At the HSE06+D3 level, CdSbO2F (space group #11) (+1% [010] uniaxial strain) shows a computed energy band gap of 3.09 eV.

According to r2SCAN+D3(BJ), C8H6BrN3O2 (space group #2) has a volume of 10.7 A^3/atom. Experiment gives it a volume of 11.27 Å³/atom (298 K, diffraction).

At the LDA level, W (tungsten) (-0.5% [110] uniaxial strain) shows a DOS within ~0.2 eV of E_F of 0.466 states/eV per atom, a mean magnitude of the group velocity on the Fermi surface of 8.341 10⁵ m/s, a strain-induced change in total energy of 0.508 meV per atom and a uniaxial stress σ (positive in tension) of -2.010 GPa.

According to GGA-PBEsol, Nb2SN (space group #194) has a second-order elastic constant C33 of 313.1 GPa, a second-order elastic constant C44 of 67.66 GPa, a ν (Hill average) of 0.398, an aggregate compressional wave velocity V_P of 5.477 km/s, a transverse wave speed c_T in a polycrystalline solid of 2.252 km/s and a Debye temperature from elastic constants of 321.2 K.

At the HSE level, RuLa3Mg (space group #221) (biaxially strained by +1% in the (001) plane, cell otherwise fixed) shows a DOS within ~0.2 eV of E_F of 0.595 states/eV per atom.

According to r²SCAN, α-Ti (space group P63/mmc) (+0.5% biaxial strain in the (11-20) plane) has a lattice parameter a of 2.943 angstrom, a unit cell dimension c of 4.664 angstrom, a density ρ of 4.567 g/cc, an average nearest-neighbor distance ⟨d_NN⟩ of 2.878 angstrom, a shortest Ti–neighbor distance in the first coordination shell of 2.878 angstrom and a longest Ti bond length in the first coordination shell of 2.943 angstrom. Experimentally, unstrained Ti (P63/mmc) has a density of 4.5 g/cm³ (wire). Experimentally, unstrained Ti (alpha, hcp, P63/mmc) has a = 2.951 Å (powder, XRD).

According to HSE, CaSe2 (space group C2/c) (remark: doubtful) has a conduction-band effective mass of 0.20 m0.

At the GGA-PBEsol level, Ga3Al5As8 (space group Cm) (+0.75% uniaxial strain along [001]) shows a strain-induced change in total energy of 0.409 meV per atom and a uniaxial stress σ (positive in tension) of 0.807 GPa.

According to r²SCAN, PbSrBa (space group #129) has a computed energy band gap of 0.30 eV.

According to r²SCAN, Nb2PtLi3 (space group Pmm2) (on the lattice of Nb2PtPd3) has a DOS within ~0.2 eV of E_F of 0.603 states/eV per atom.

According to BEEF-vdW, Mo6Ta5Nb (space group #71) has a DOS within ~0.4 eV of E_F of 0.761 states/eV per atom.

At the SevenNet-l3i5 (machine-learned potential) level, Al4Pt2Ti (space group #166) shows a G_H of 41.56 GPa, a modulus of elasticity (Hill average) of 113.6 GPa, a second-order elastic constant C11 of 187.5 GPa, a second-order elastic constant C12 of 121.6 GPa, a second-order elastic constant C13 of 102.1 GPa and a second-order elastic constant C33 of 252.9 GPa.